First-principles data

When GaAl2P2N (Imm2) is calculated with PET-OMat-S (machine-learned potential), the bulk modulus is 100 GPa. When HfSnS4 (C2/m) is calculated with r2SCAN+D3(BJ), the lowest optical phonon at the zone centre (negative if imaginary) is 46.94 cm⁻¹. When V2TiMoSi4 (Pmm2) is calculated with HSE06 (remark: doubtful: it relaxed to a cell whose proportions differ from the given one's by over 8%), the formation energy is -0.4 eV per atom. We ran r2SCAN on CdZn3Se3Te (Pmm2) (uniaxial strain ∥ [010]: -1.2%) and found that its volume is 25 Å³ per atom. We ran PET-OMat-S (machine-learned potential) on Mg5CdZn4Sn2 (I4/mmm) (remark: without LO-TO splitting) and found that its highest zone-center phonon frequency is 233 cm⁻¹. We ran PBEsol on MgHfZn (I4mm) (remark: without LO-TO splitting) and found that its highest zone-center phonon frequency is 237 cm⁻¹. When L12 TiPd3 ((111) biaxial strain, ε = +1.5%) is calculated with HISS, the mean Fermi velocity is 3.251 10⁵ m/s, the energy relative to the unstrained cell is 7.825 meV/atom and the mean in-plane stress, positive in tension is 5.455 GPa. We ran r2SCAN on NbNi2Al3 (P4/mmm) and found that its volume is 13 Å³ per atom. We ran HSE06 on Ba2CaO3 (C2/c) (applied [001]–[010] shear of +2.4%) and found that its theoretical band gap is 4.5 eV. We ran PBEsol+SOC on EuCo2Ge2 (I4/mmm) and found that its density of states within about 0.2 eV of the Fermi level is 1.294 states/eV per atom, its largest spin moment on one atom is 6.400 μB and its largest orbital moment on one atom, in size is 0.448 μB. When Zr4AgSnC2 (P-6m2) is calculated with r2SCAN+D3(BJ)+SOC, the formation energy is -0.7 eV per atom. When Pb7Si (R3m) is calculated with r2SCAN+SOC, the density of states within about 0.2 eV of the Fermi level is 0.161 states/eV per atom. We ran r2SCAN on HgZn2CdSSe3 (Cm) and found that its formation energy is -0.7 eV per atom. We ran OFR2 on ZrWV4 (F-43m) and found that its volume is 15 Å³ per atom. When CsRbLi2S2 (P4mm) is calculated with PET-MAD-S 1.6 (machine-learned potential), the elastic constant C44 is 12.91 GPa, the Poisson's ratio (Hill average) is 0.233, the longitudinal speed of sound in a polycrystal is 3.548 km/s, the transverse speed of sound in a polycrystal is 2.094 km/s and the elastic Debye temperature is 236.7 K. In experiments on unstrained SiC (phase not stated), the band gap is 3.0 eV (indirect, at low temperature). When SiC (P42/mnm) (-1% uniaxial strain along [100]) is calculated with evGW@r2SCAN, the theoretical band gap is 3.2 eV. We ran MACE-MPA-0+D3(BJ) (machine-learned potential) on Sr2ZnCdO2Te2 (Cm) and found that its formation energy is -1.6 eV per atom. In the lab, CaMgAsO4F (tilasite, C2/c) at ambient pressure shows a refractive index of 1.66 (single crystal, at 589 nm, single listed index). When CaMgAsO4F (C2/c) (under 12 GPa) is calculated with r2SCAN, the lowest optical phonon at the zone centre (negative if imaginary) is 62.58 cm⁻¹, the mean electronic relative permittivity is 2.898 and the long-wavelength refractive index (mean over directions) is 1.702. When Mg2Cd2Hg2TeS5 (C2) (uniaxial strain ∥ [010]: +3%) is calculated with r2SCAN, the volume is 26 Å³ per atom. When CaMg2Ga2 (I4/mmm) is calculated with LAK, the theoretical band gap is 0.0 eV. When Ru2Cu3 (I4/mmm) is calculated with LDA, the density of states within about 0.2 eV of the Fermi level is 1.084 states/eV per atom. When Pt5Ag3 (R-3m) is calculated with PBEsol (remark: without LO-TO splitting), the highest zone-center phonon frequency is 220 cm⁻¹. When MgHg3S2Se2 (Fmm2) is calculated with PET-OMat-S (machine-learned potential), the shear modulus (Hill average) is 15.89 GPa, the Young's modulus (Hill average) is 42.77 GPa, the Poisson's ratio (Hill average) is 0.346, the longitudinal speed of sound in a polycrystal is 3.262 km/s, the transverse speed of sound in a polycrystal is 1.584 km/s and the elastic Debye temperature is 174.9 K. When Ba4P2O (Cmce) ((001) biaxial strain, ε = -1%) is calculated with HSE06, the theoretical band gap is 1.7 eV. We ran PBEsol on Be3HgTe4 (P-43m) (+3% biaxial strain in the (110) plane, other dimensions held) (remark: doubtful) and found that its mean electronic relative permittivity is 9.307 and its long-wavelength refractive index (mean over directions) is 3.051. We ran HSE06 on A15 Nb3Au ((110) biaxial strain, ε = -0.5%) (remark: without LO-TO splitting) and found that its highest zone-center phonon frequency is 189 cm⁻¹. When YMnSi (P4/nmm) is calculated with r2SCAN, the density of states within about 0.2 eV of the Fermi level is 0.459 states/eV per atom, the spin polarisation near the Fermi level is -69.48 % and the largest spin moment on one atom is 2.593 μB. When Ti3S5Se (R3) (on the lattice of Hf3S5Se) is calculated with r2SCAN+D3(BJ) (remark: without LO-TO splitting), the highest zone-center phonon frequency is 313 cm⁻¹. Experimentally, Rb2LiGaF6 (R-3m) has a volume of 14.17 Å³/atom (diffraction). We ran SevenNet-0 (machine-learned potential) on Rb2LiGaF6 (Fm-3m) and found that its volume is 14 Å³ per atom. When Ba2SiS4 (P21/m) is calculated with PBEsol, the shear modulus (Hill average) is 18.36 GPa, the Young's modulus (Hill average) is 46.36 GPa, the highest zone-centre vibration of the computed cell is 528.6 cm⁻¹, the Poisson's ratio (Hill average) is 0.263, the longitudinal speed of sound in a polycrystal is 3.807 km/s and the transverse speed of sound in a polycrystal is 2.160 km/s. When Te2As2S (R-3m) is calculated with LDA (VWN), the mean electron effective mass is 0.08 electron masses. In experiments on HfO2 (monoclinic, P21/c) at ambient pressure, the thermal conductivity is 1.67 W/(m K) (311 K). We ran PBEsol on o-HfO2 (Pca21) (under 2.5 GPa) and found that its lowest optical phonon at the zone centre (negative if imaginary) is 126.2 cm⁻¹, its mean lattice thermal conductivity at 300 K is 13.52 W/(m K) and its mean lattice thermal conductivity at 300 K with a single isotope of each element is 13.57 W/(m K).